Calculated properties

| Crystal | Symmetry | Theory | Remark | top zone-centre optical mode [cm⁻¹] | observed |
|---|---|---|---|---|---|
| Ag2SnF7 | C2/c, monoclinic | r2SCAN meta-GGA | without LO-TO splitting | 547 | - |
| CaLa2GeO6 | R-3, rhombohedral | r2SCAN meta-GGA | without LO-TO splitting | 689 | - |
| La2As4O9 | P-1, triclinic | r2SCAN meta-GGA | without LO-TO splitting | 823 | - |
| Co3MnO8 | P63mc, hexagonal | r²SCAN+U | without LO-TO splitting | 738 | - |
| BaCoNb2O8 | P-1 | r²SCAN+U | without LO-TO splitting | 892 | - |
| NaHgPO4 | Cmcm, orthorhombic | r2SCAN meta-GGA | without LO-TO splitting | 1067 | - |
| BeGeAsP | I212121, orthorhombic | r2SCAN meta-GGA | without LO-TO splitting | 569 | - |
| MnP-type IrSi | Pnma | r2SCAN meta-GGA | has imaginary modes; without LO-TO splitting | 435 | - |
| Ag2BeGeS4 | I-4, tetragonal | r2SCAN meta-GGA | without LO-TO splitting | 512 | - |
| DyTiO3Cl | C2/m | r2SCAN meta-GGA | without LO-TO splitting | 767 | - |
| DyBi2O4Cl | P4/mmm, tetragonal | r2SCAN meta-GGA | without LO-TO splitting | 553 | - |
| BaYAuSe2S | Cmcm, orthorhombic | r²SCAN+rVV10 | has imaginary modes; without LO-TO splitting | 248 | - |
| Cu2GaBSe4 | I-4, tetragonal | r2SCAN meta-GGA | without LO-TO splitting | 532 | - |
| TlAlBr4 | P2/c, monoclinic | r²SCAN+rVV10 | without LO-TO splitting | 416 | - |
| Cs2MgFe(CN)6 | Fm-3m, cubic | r2SCAN meta-GGA | without LO-TO splitting | 2199 | - |
| cubic CsLiMoO4 | - | r2SCAN meta-GGA | has imaginary modes; without LO-TO splitting | 962 | highest zone-centre phonon = 925 cm⁻¹ (single crystal, stimulated Raman scattering) |
| SrCa2AsN | P4/mmm | r2SCAN meta-GGA | without LO-TO splitting | 347 | - |
| Ba2LuInSe5 | Cmc21, orthorhombic | r²SCAN+rVV10 | without LO-TO splitting | 251 | - |
| Mn3(AsO4)2 | P21/c | r²SCAN+U | without LO-TO splitting | 883 | - |
| ZrNiGe | Pnma, orthorhombic | r2SCAN meta-GGA | without LO-TO splitting | 280 | - |
| Ba3Rh2HfO9 | P-3m1, trigonal | r2SCAN meta-GGA | without LO-TO splitting | 776 | - |
| Cs2CeI2Br4 | I4/mmm, tetragonal | r²SCAN+rVV10 | has imaginary modes; without LO-TO splitting | 205 | - |
| CsK2Ho(PO4)2 | P-3m1, trigonal | r2SCAN meta-GGA | without LO-TO splitting | 1159 | - |
| LiDyO2 | Pnma, orthorhombic | r2SCAN meta-GGA | without LO-TO splitting | 682 | - |